Within HSE06 hybrid DFT, Cu₂Si (copper silicide) (Immm) is found to have a volume of 12.3 Å³/atom.
spinel Ge₃N₄ ([001] axis strained uniaxially by -2%) was studied in GW (G₀W₀@HSE06), where its theoretical band gap equals 3.43 eV.
Within PET-OMat-S (machine-learned potential), the Ir-Ag compound IrAg₇ (Fm3̄m) is found to have a shear modulus (Hill average) of 34.78 GPa, a Young's modulus (Hill average) of 94.79 GPa, an elastic constant C11 of 138.7 GPa, an elastic constant C12 of 103.4 GPa, an elastic constant C44 of 54.57 GPa and a Poisson's ratio (Hill average) of 0.363.
BaSnF₆ (barium tin fluoride) (R3̄m) ([112̄0] axis strained uniaxially by +1%) was studied in r2SCAN meta-GGA, where its energy relative to the unstrained cell equals 0.341 meV/atom and its uniaxial stress, positive in tension equals 0.691 GPa.
Al7In (Fm-3m) was studied in SOGGA (remark: without LO-TO splitting), where its highest zone-center phonon equals 299 cm-1.
SrCu2Ga3 (P6/mmm) was studied in WC, where its density of states within about 0.2 eV of the Fermi level equals 0.291 states/eV per atom.
the Nb-V-Rh compound Nb₂VRh (P4/mmm) ((001) plane strained biaxially by +1.5%) was studied in PBEsol+DMFT, where its largest lasting moment of a d shell in the paramagnet equals 0.257 μB, its largest instantaneous moment of a d shell equals 1.836 μB and its mass enhancement of the quasiparticles equals 1.212.
the Hf-Pd compound HfPd₃ (Pm3̄m) was studied in optPBE-vdW, where its volume equals 16.2 Å³/atom. In experiments on HfPd3 (P63/mmc), the volume is 15.57 Å³/atom (diffraction).
Within HSE06 hybrid DFT, Al₅N₂As₃ (I4̄m2) is found to have a formation energy of -0.67 eV/atom.
Rb₄OBr₂ (I4/mmm) was studied in r2SCAN meta-GGA, where its volume equals 36.6 Å³/atom. Experimentally, it has a volume of 36.52 Å³/atom (diffraction).
the Ta-W-Rh compound Ta₂WRh (Fm3̄m) was studied in r2SCAN meta-GGA, where its density of states within about 0.2 eV of the Fermi level equals 0.872 states/eV per atom and its mean Fermi velocity equals 3.782 10⁵ m/s.
Within rVV10, Sc₂SiGeSe₆ (R3) (remark: without LO-TO splitting) is found to have a highest zone-center phonon of 428 cm-1.
Within MACE-MPA-0 (machine-learned potential), L10 PtCo (P4/mmm) is found to have a volume of 13.5 Å³/atom. When it is measured, the volume is 13.34 Å³/atom (diffraction).
Within r2SCAN meta-GGA, Li₂InGaTe₄ (lithium indium gallium telluride) (I4̄) (P = 8 GPa) (remark: without LO-TO splitting) is found to have a highest zone-center phonon of 483 cm-1.
Rb₂Cs₂OAt₂ (I4/mmm) was studied in DFT-LDA (remark: doubtful), where its hole mass (harmonic mean over directions) equals 1.429 m_e.
Within r2SCAN meta-GGA, AgBaSbSe₃ (P2₁/m) is found to have a formation energy of -0.94 eV/atom.
the Ca-Hf-Zr-Ir compound Ca₂Hf₃ZrIr₄ (C222) was studied in DFT (PBEsol), where its longitudinal speed of sound in a polycrystal equals 3.949 km/s, its transverse speed of sound in a polycrystal equals 1.741 km/s and its elastic Debye temperature equals 210.0 K.
Y₃InN (yttrium indium nitride) (Pm3̄m) was studied in DFT (PBEsol), where its lowest optical phonon at the zone centre (negative if imaginary) equals 114.0 cm⁻¹.
CuInSiTe4 (I-4) was studied in DFT-LDA, where its hole mass (harmonic mean over directions) equals 0.200 m_e.
Within HSE06 hybrid DFT, Ti₂ZnGe₃ (titanium zinc germanide) (Amm2) (remark: without LO-TO splitting) is found to have a highest zone-center phonon of 318 cm-1.
Within BEEF-vdW, Li₂Ba₂ZrS₅ (lithium barium zirconium sulfide) (C2/m) is found to have a volume of 23.7 Å³/atom.
Within HSE06 hybrid DFT, ordered Cd₀.₂₅Zn₀.₇₅Se (R3m) (+2.4% equibiaxial strain in (112̄0), other strain components zero) (remark: without LO-TO splitting) is found to have a highest zone-center phonon of 221 cm-1.
Within DFT (PBEsol), Zr₂TaNb₅Se₁₂ (zirconium tantalum niobium selenide) (P1) is found to have an elastic Debye temperature of 278.6 K.
Within DFT (PBEsol), AlInAg₂S₂Se₂ (P1) is found to have a formation energy of -0.53 eV/atom.
Within r2SCAN meta-GGA, Li₃AgCl₄ (lithium silver chloride) (R3m) ((0001) plane strained biaxially by +2%) is found to have an energy relative to the unstrained cell of 1.933 meV/atom and a mean in-plane stress, positive in tension of 0.694 GPa.
the Ba-Pt-In-Sn compound BaPtInSn₂ (Imm2) ((001) plane strained biaxially by -1.6%) was studied in r2SCAN meta-GGA, where its lattice constant a equals 4.732 Å, its lattice constant b equals 4.875 Å, its lattice constant c equals 11.56 Å, its density equals 8.527 g/cm³, its mean distance to the nearest neighbour equals 2.838 Å and its shortest distance from In to its first shell of neighbours equals 2.710 Å.
magnesiocoulsonite (V₂MgO₄) ([001] axis strained uniaxially by -1.6%) was studied in SevenNet-0 (machine-learned potential) (remark: not the ground state), where its energy relative to the unstrained cell equals -0.010 meV/atom and its uniaxial stress, positive in tension equals -0.127 GPa.
LuNbGe₄ (lutetium niobium germanide) (Amm2) (cell parameters taken from LuHfGe₄) was studied in r2SCAN+SOC, where its density of states within about 0.2 eV of the Fermi level equals 0.251 states/eV per atom.
AlGa3N4 (Amm2) was studied in MACE-MPA-0 (machine-learned potential), where its formation energy equals -0.72 eV/atom.
Ca₂C₃ (calcium carbide) (C2/m) was studied in DFT (PBEsol), where its lowest optical phonon at the zone centre (negative if imaginary) equals 158.6 cm⁻¹.
Within r2SCAN meta-GGA, Ga₄InNAs₄ (R3m) is found to have a lattice constant a of 3.918 Å, a lattice constant c of 47.84 Å, a density of 5.541 g/cm³ and a mean distance to the nearest neighbour of 2.316 Å.
Within r2SCAN meta-GGA, KAu2PSe4 (I222) (at 1.5 GPa) is found to have a volume of 26.5 Å³/atom.